{"formula": "Cd5Zn2SSe6", "sg": "R3m, No. 160", "case": "ε_biax = +1.5% in the (10-10) plane", "xc": "Stillinger-Weber (force field)", "energy relative to the unstrained cell [meV/atom]": 3.983, "mean in-plane stress, positive in tension [GPa]": 1.637}
{"formula": "TaNbN2", "sg": "Amm2", "case": "-1% uniaxial strain along [100]", "xc": "PBE", "volume [Å³ per atom]": 10.7}
{"formula": "Ga2S3", "sg": "R-3c, No. 167", "xc": "PBEsol", "calculated band gap [eV]": 0.56, "experiment": "Ga2S3 (Cc): band gap = 3.2 eV"}
{"formula": "YBaCuCrO5", "sg": "P4mm, No. 99", "xc": "PBE", "calculated band gap [eV]": 0.00}
{"formula": "CdBe3SSe3", "sg": "R3m, No. 160", "xc": "LDA", "hole mass (harmonic mean over directions) [m_e]": 0.468, "shear modulus (Hill average) [GPa]": 37.72, "Young's modulus (Hill average) [GPa]": 97.56, "elastic constant C11 [GPa]": 131.9, "elastic constant C12 [GPa]": 50.38}
{"formula": "AuGaC2O6", "sg": "R-3, No. 148", "xc": "LDA", "density [g/cm³]": 6.207, "mean distance to the nearest neighbour [Å]": 1.469, "lattice constant a [Å]": 4.673, "lattice constant c [Å]": 16.41, "mean distance from the Ga site to its 6 nearest neighbours [Å]": 1.958}
{"formula": "Ga3AlAs2Sb2", "sg": "Pmm2, No. 25", "xc": "SevenNet-0 (machine-learned potential)", "shear modulus (Hill average) [GPa]": 19.07, "Young's modulus (Hill average) [GPa]": 50.54}
{"formula": "cubic AgNbO3", "xc": "PBEsol", "volume [Å³ per atom]": 12.3, "experiment": "AgNbO3 (Pbcm): volume = 12.15 Å³/atom (292 K, diffraction)"}
{"formula": "hexagonal RbMgF3", "sg": "P63/mmc, No. 194", "case": "ε_biax = +2.4% in the (0001) plane", "xc": "PBEsol", "calculated band gap [eV]": 6.59}
{"formula": "NaLiTaNbO6", "sg": "R3, No. 146", "xc": "PBEsol", "volume [Å³ per atom]": 12.0}
{"formula": "ordered Hf0.25Zr0.75O2", "sg": "C222, No. 21", "case": "ε_biax = +2.25% in the (001) plane", "xc": "r2SCAN", "mean electron effective mass [electron masses]": 0.70}
{"formula": "Bi3P", "sg": "Cm, No. 8", "xc": "PBE", "density [g/cm³]": 8.647, "mean distance to the nearest neighbour [Å]": 2.831, "lattice constant a [Å]": 8.161, "lattice constant b [Å]": 4.337, "lattice constant c [Å]": 7.535, "β of the conventional cell [°]": 108.6}